Calculated properties

According to HSE06, Cu<sub>2</sub>GaAlO<sub>4</sub> (space group C2/m) has a calculated smallest direct gap of 3.173 eV.

According to PBEsol, Sc2GaN3 (space group P-3m1) (on the lattice of Sc2InN3) has a calculated smallest direct gap of 1.927 eV.

At the HSE06@PBE level, SI (space group Aea2) shows a calculated smallest direct gap of 2.404 eV.

According to LDA, AlB<sub>3</sub>P<sub>4</sub> (space group P-6m2) has a calculated smallest direct gap of 0.698 eV.

According to revPBE+D3(BJ), InGa<sub>7</sub>Se<sub>7</sub>S (space group P3m1) (+2% uniaxial strain along [11-20], other dimensions held) has a calculated smallest direct gap of 0.634 eV.

At the HSE06 level, InScO<sub>3</sub> (space group C2/m) shows a calculated smallest direct gap of 4.604 eV.

At the r2SCAN0 level, CdZn<sub>3</sub>S<sub>4</sub> (space group P-43m) (on the lattice of CdZn3Se4) shows a calculated smallest direct gap of 3.413 eV. Experimentally, Cd0.25Zn0.75S (alloy, P63mc) has a band gap of 3.2 eV (film, optical absorption).

According to PBEsol, NaLaHf2O6 (space group I-42m) has a calculated smallest direct gap of 4.093 eV.

At the HSE06 level, Ba<sub>2</sub>TiSnO<sub>6</sub> (space group Fm-3m) (+2.25% biaxial strain in the (110) plane) shows a calculated smallest direct gap of 3.928 eV.

At the GW (G₀W₀@PBE) level, CuGaCl<sub>4</sub> (space group Cmmm) (at 6 GPa) shows a calculated smallest direct gap of 1.203 eV.

At the PBE level, LaNbO<sub>4</sub> (space group P-4m2) shows a calculated smallest direct gap of 1.998 eV. Experiment gives LaNbO4 (monoclinic fergusonite, C2/c) a band gap of 4.35 eV (powder, UV-vis diffuse reflectance).

According to HSE06@PBE, zincblende AlAs (at 2 GPa) has a calculated smallest direct gap of 2.783 eV. Experiment gives AlAs (zincblende, F-43m) at ambient pressure a smallest direct gap of 2.95 eV (300 K).

According to GLLB-SC, Sc2InN3 (space group C2/m) (+1.8% shear strain between [010] and [001]) has a calculated smallest direct gap of 3.482 eV.

At the PBE+U level, cuprite Cu<sub>2</sub>O shows a calculated smallest direct gap of 0.799 eV. In experiments on Cu2O (Pn-3m), the band gap is 2.0 eV (0 K).

According to GW (G₀W₀@PBE), zincblende CdTe (space group F-43m) has a calculated smallest direct gap of 1.447 eV. Experimentally, CdTe (F-43m) has a band gap of 1.4 eV (298 K, direct).

At the HSEsol level, Sc<sub>2</sub>GaAlO<sub>6</sub> (space group Cm) shows a calculated smallest direct gap of 4.507 eV.

At the revPBE+D3(BJ) level, MgZnO2 (space group P3m1) (+3% biaxial strain in the (11-20) plane, other dimensions held) shows a calculated smallest direct gap of 1.681 eV. In the lab, MgZnO2 (alloy, P63mc) shows a band gap of 4.5 eV (film).

According to PBE0, Rb2PdCl4 (space group P4/mmm) (+2.4% biaxial strain in the (001) plane) has a calculated smallest direct gap of 3.908 eV.

According to GW (G₀W₀@PBE), rutile GeO2 (space group P42/mnm) (+2% biaxial strain in the (001) plane) has a calculated smallest direct gap of 2.574 eV. Measurements on unstrained GeO2 (rutile, P42/mnm) find a band gap of 4.68 eV.

According to HSE06@PBE, ZrSnS<sub>2</sub>Se<sub>2</sub> (space group P3m1) (-1% uniaxial strain along [1-100]) has a calculated smallest direct gap of 2.006 eV.

According to HSE03, AuSbZr<sub>2</sub>O<sub>6</sub> (space group P4/mmm) (remark: doubtful: the step to a band edge, which was taken from another method's bands, may not hold here) has a calculated smallest direct gap of 1.173 eV.

According to vdW-DF, InGaS2 (space group I222) (on the lattice of InGaSe2) has a calculated smallest direct gap of 0.824 eV.

According to PBE0, PdP2 (space group C2/c) has a calculated smallest direct gap of 1.910 eV.

At the PBE0 level, K3Na2Br5 (space group I4/mmm) shows a calculated smallest direct gap of 5.878 eV.

At the r2SCAN+SOC level, tetragonal BaTiO<sub>3</sub> (space group P4mm) (+1% biaxial strain in the (100) plane) shows a calculated smallest direct gap of 2.702 eV. Experimentally, unstrained BaTiO3 (tetragonal, P4mm) has a smallest direct gap of 3.05 eV (single crystal, 298 K, from k^2 extrapolation, optical absorption edge).

According to PBE0@PBE, Ge3Si5 (space group Cmm2) (-0.8% uniaxial strain along [010]) has a calculated smallest direct gap of 1.453 eV.

According to HSE06@PBE, SbSCl (space group Pnma) has a calculated smallest direct gap of 2.457 eV.

According to PBE, Cu<sub>2</sub>ScGaO<sub>4</sub> (space group P-3m1) has a calculated smallest direct gap of 1.349 eV.

According to PBE+D3, Al<sub>3</sub>AsSb<sub>2</sub> (space group P3m1) has a calculated smallest direct gap of 0.426 eV.

At the PBEsol+D3(BJ) level, AsI3 (space group R-3) (+1.6% uniaxial strain along [1-100]) shows a calculated smallest direct gap of 2.123 eV.

According to PBE+SOC, an atomically thin sheet of PtSe<sub>2</sub> has a calculated smallest direct gap of 1.377 eV.

At the B3LYP level, α-PbO2-type TiO<sub>2</sub> shows a calculated smallest direct gap of 4.335 eV. Measurements on TiO2 (anatase, I41/amd) find a smallest direct gap of 3.98 eV (experiment quoted from earlier work).